- NaAg4Cl5 (space group I4/mmm), -0.75% uniaxial strain along [001]: r²SCAN strain-induced change in total energy 0.175 meV/atom, uniaxial stress (+ tensile, − compressive) -0.351 GPa
- monoclinic Hf2ZrS2Se4 (space group C2/m, #12): r2SCAN+rVV10 minimum optical phonon frequency ω_min at the Γ point (imaginary modes negative) 55.57 cm^-1
- orthorhombic InCd2PN4 (space group Pmn21, #31): r2SCAN+D4 (remark: without LO-TO splitting) highest-frequency Γ mode without LO–TO splitting 913 cm^-1
- GeSi3 (space group C2/m): GFN1-xTB (tight binding) V/N 22.5 Å³/atom
- HfPtPdCu (space group I-4m2): r²SCAN V/N 15.4 Å³/atom
- Sc2AlN3 (space group P-3m1), +2.4% biaxial strain in the (0001) plane: r²SCAN strain-induced change in total energy 19.02 meV/atom, average in-plane stress (σ_xx + σ_yy)/2 (tensile > 0) 12.08 GPa
- cubic Hg3CdTe4 (space group P-43m, #215): PET-OMat-S (machine-learned potential) V/N 36.9 Å³/atom
- orthorhombic GeSSe (space group I212121, #24): GGA-PBEsol V/N 25.1 Å³/atom
- cubic Cu4AuHf (space group F-43m, #216), (001) plane strained biaxially by +1%: r2SCAN+SOC V/N 13.7 Å³/atom
- orthorhombic SnInNb (space group Cmcm, #63): vdW-DF-C09 density of states within about 0.2 eV of the Fermi energy 0.386 states/eV per atom
- orthorhombic Bi2OS2 (space group Ibam, #72): r²SCAN (remark: without LO-TO splitting) highest-frequency Γ mode without LO–TO splitting 445 cm^-1
- orthorhombic Al3P2As (space group C222, #21), at 4.5 GPa: PET-OMat-S (machine-learned potential) V/N 20.6 Å³/atom
- tetragonal CdMgK2As2 (space group P-4m2, #115): BEEF-vdW enthalpy of formation -0.56 eV atom⁻¹
- hexagonal CaO (space group P63/mmc, #194), (0001) plane strained biaxially by -0.75%: mTASK calculated energy band gap 5.46 eV [experimental value: unstrained CaO (Fm-3m): band gap 6.9 eV (direct, from optical data)]
- Zn2Hg2SSe2Te (space group Pmm2): PBE0 calculated energy band gap 1.47 eV
- cubic ZnCd3O4 (space group P-43m, #215), (110) plane strained biaxially by +0.5%: HSE calculated lowest direct bandgap 1.210 eV, strain-induced change in total energy 0.356 meV/atom, average in-plane stress (σ_xx + σ_yy)/2 (tensile > 0) 0.757 GPa [experimental value: unstrained ZnCd3O4 (alloy, Fm-3m): optical gap 2.8 eV]
- Na4GaBr5 (space group I4/m): HSE calculated energy band gap 3.79 eV
- tetragonal SnGa3Ba (space group I4mm, #107): HISS V/N 24.7 Å³/atom
- monoclinic Bi2Ca2O7 (space group C2/m, #12), with the lattice vectors of Ca2V2O7: r²SCAN (remark: without LO-TO splitting) highest-frequency Γ mode without LO–TO splitting 763 cm^-1
- BeZn3S2TeSe (space group Amm2): r²SCAN V/N 21.0 Å³/atom
- tetragonal NiV2Si2 (space group P4/mbm, #127): LDA enthalpy of formation -0.50 eV atom⁻¹
- PbSe (space group P63mc): optPBE-vdW V/N 34.1 Å³/atom [experimental value: PbSe (Fm-3m): volume 28.67 Å³/atom (298 K, diffraction)]
- rhombohedral TlAgSe2 (space group R-3m, #166): r²SCAN (remark: without LO-TO splitting) highest-frequency Γ mode without LO–TO splitting 116 cm^-1
- Ni4In7Sn (space group P-43m): HSE bulk modulus B 89 GPa
- ZnAl2SnN4 (space group I-4): mBEEF calculated energy band gap 2.16 eV
- orthorhombic AuLaSe2 (space group Pnnm, #58): r2SCAN+D3(BJ) (remark: doubtful: it includes the strain energy of another functional's geometry) enthalpy of formation -1.46 eV atom⁻¹
- tetragonal Ag3Y2 (space group I4/mmm, #139): r²SCAN V/N 22.3 Å³/atom
- MgSnP2O8 (space group C2/m): HSE06+BSE binding energy of the lowest Q = 0 exciton 0.816 eV, index of refraction at 589 nm (excitons included) 1.746
- trigonal AlScYN3 (space group P3m1, #156): mBJ effective mass of electrons 0.39 m_0
- tetragonal Zn3BeTe4 (space group I-42m, #121): MACE-MPA-0 (machine-learned potential) enthalpy of formation -0.46 eV atom⁻¹
- orthorhombic BeHgMgS3 (space group Imm2, #44), (001) plane strained biaxially by -4.5%: HSE a 3.625 Å, lattice constant b 3.646 Å, c-axis length 17.82 Å, ρ_calc 4.655 g/cc, average distance from each atom to its closest neighbor 2.287 Å, minimum first-shell coordination distance d_min of Hg 2.519 Å
- tetragonal In2Pt2CdMg (space group P-4m2, #115), (001) plane strained biaxially by -1%: HSE density of states within about 0.2 eV of the Fermi energy 0.424 states/eV per atom, average in-plane stress (σ_xx + σ_yy)/2 (tensile > 0) -0.198 GPa